Simulation summary

At the r2SCAN level, Ti2ZnZr (space group P4mm) shows a ρ0λ within the basal plane of 9.775 10⁻¹⁶ Ω m² and a ρ0 × λ (∥ c) of 15.83 10⁻¹⁶ Ω m².
Experimentally, BaO (NaCl type, Fm-3m) has a smallest direct gap of 3.98 eV (single crystal, 2 K, direct gap at X point). According to GW (G0W0 from PBEsol), NiAs-type barium oxide (relaxed from P63/mmc) has a calculated minimum direct energy gap of 3.720 eV.
At the HSE06 level, Cd2Fe3Si (space group R-3m) (+2.4% biaxial strain in the (0001) plane) (remark: doubtful) shows a strain energy of 11.94 meV per atom.
In experiments on RhAl (Pm-3m), the formation enthalpy is -212.7 kJ/mol, or -1.102 eV/atom (powder, direct synthesis calorimetry). At the MACE-MPA-0 (machine-learned potential) level, RhAl (space group P4/mmm) shows a formation energy from the elements of -1.11 eV per atom.
According to PBEsol, Ni6Sc4TiV (space group C2/m) (at 15 GPa) (remark: without LO-TO splitting) has a maximum zone-center phonon frequency (no LO-TO splitting) of 321 cm⁻¹.
As measured, LaGaO3 (high-temperature, LaAlO3 type, R-3c) at ambient pressure has a = 5.579, c = 13.54 Å (high-temperature phase, hexagonal axes). As measured, LaGaO3 (perovskite, Pnma) at ambient pressure has a density of 7.208 g/cm³ (from unit-cell volume). According to r2SCAN, rhombohedral perovskite lanthanum gallate (at 15 GPa) has a unit-cell edge length a of 5.418 Å, a unit-cell edge length c of 13.04 Å, a density of 7.714 g/cm^3, an average distance from each atom to its closest neighbor of 2.023 Å, a distance from oxygen to the closest atom in its first coordination shell of 1.930 Å and a longest O bond length in the first coordination shell of 1.930 Å.
According to SCAN, C3Ta2WZr (space group R3m) (at the lattice parameters of Ta2NbWC3) has a calculated electronic band gap of 0.00 eV.
At the HSE06 level, Na4Zn (space group I4/mmm) shows a K0 of 9 GPa.
According to PET-OMAD-S (machine-learned potential), GaAl3P2As2 (space group Cmm2) has an ω_max(Γ) of the simulation cell of 412.3 cm⁻¹.
At the HSE06 level, BaCu2InSn (space group I-4m2) shows a formation energy from the elements of -0.25 eV per atom.
According to HSE06, Ba2MgS3 (space group Immm) (remark: doubtful: it includes the strain energy of another functional's geometry) has a formation energy from the elements of -1.88 eV per atom.
According to DD-PBE0, CaPbCl2I2 (space group P-1) has a calculated electronic band gap of 4.65 eV.
According to PBEsol, BaCuSi2 (space group R-3m) (remark: doubtful) has an avg. Fermi velocity vF of 6.024 10⁵ m/s.
According to HSEsol, Ba2SnGe (space group Amm2) has a calculated electronic band gap of 0.00 eV.
At the AM05 level, TiAl (titanium aluminide) (space group Pm-3m) (at the lattice parameters of FeAl) (remark: without LO-TO splitting) shows a maximum zone-center phonon frequency (no LO-TO splitting) of 492 cm⁻¹.
According to r2SCAN, Mg2In (space group I4/mmm) has a basal-plane ρe-ph at 300 K of 4.966 μΩ cm, a phonon-limited electrical resistivity ρc at 300 K of 5.909 μΩ cm, an electron-phonon coupling strength λ of 0.392 and an average distance an electron travels between collisions at 300 K of 17.72 nm.
According to LDA, Cd4Hg2S4SeTe (space group P1) (under biaxial strain of +1.5% in the (001) plane) has a strain energy of 3.207 meV per atom and a direction-averaged in-plane stress σip (positive for tension) of 1.297 GPa.
At the r2SCAN level, Mo6NbV (space group Amm2) shows a resistivity ρ at 300 K of 5.3 μΩ cm.
According to r2SCAN, CoHfNiSi3 (space group R3m) (under biaxial strain of +1% in the (0001) plane) has a lowest ω_opt(Γ) (< 0 if imaginary) of 107.8 cm⁻¹.
According to r2SCAN+D3(BJ), rhombohedral AlBiO3 has a calculated minimum direct energy gap of 3.500 eV.
At the r2SCAN level, AgLaOSe (space group P4/nmm) shows a hole effective mass mh* harmonically averaged over directions of 0.537 m_e.
According to MACE-MPA-0 (machine-learned potential), Ga2O3ScZr6 (space group C2/m) has an average volume per atom of 16.8 Å³/atom.
According to HSE06, Ca3Nb2O9Sr (space group P-3m1) has an average volume per atom of 15.0 Å³/atom.
According to HSE06, Cl4Cs2RbTl (space group I4/mmm) (uniaxially strained by -2% along [001]) (remark: without LO-TO splitting) has a maximum zone-center phonon frequency (no LO-TO splitting) of 145 cm⁻¹.
According to HSE03, As2AuIn (space group P2/m) has an average volume per atom of 22.6 Å³/atom.
At the MGGAC level, Al5As4Sb (space group R3m) (on the lattice of Ga5As4Sb) shows a calculated electronic band gap of 1.34 eV.
According to HSE06, hcp Pt (space group P63/mmc) (remark: without LO-TO splitting) has a maximum zone-center phonon frequency (no LO-TO splitting) of 176 cm⁻¹.
According to evGW0@r2SCAN, In2Al2As3Sb (space group Pmm2) has a calculated electronic band gap of 1.23 eV.
At the SevenNet-l3i5 (machine-learned potential) level, AsGa3InPSb2 (space group Pmm2) (uniaxially strained by -2% along [001]) shows a strain energy of 1.695 meV per atom and a uniaxial stress (+ tensile, − compressive) of -0.981 GPa.
Experimentally, unstrained GaAs0.5Sb0.5 (alloy, F-43m) has a band gap of 0.81 eV. According to WC, ordered GaAs0.5Sb0.5 (space group P3m1) (uniaxially strained by +2.4% along [11-20]) has a calculated electronic band gap of 0.00 eV.
Measurements on CaCuO2 (infinite-layer, P4/mmm) find a highest zone-centre phonon of 573 cm⁻¹ (film, 300 K, infrared reflectivity). At the r2SCAN level, infinite-layer CaCuO2 (under biaxial strain of +3% in the (100) plane) (remark: without LO-TO splitting) shows a maximum zone-center phonon frequency (no LO-TO splitting) of 649 cm⁻¹.
At the PBEsol level, O7Si2SrZr (space group C2) (under biaxial strain of +2% in the (001) plane) shows a low-frequency dielectric constant of 14.2.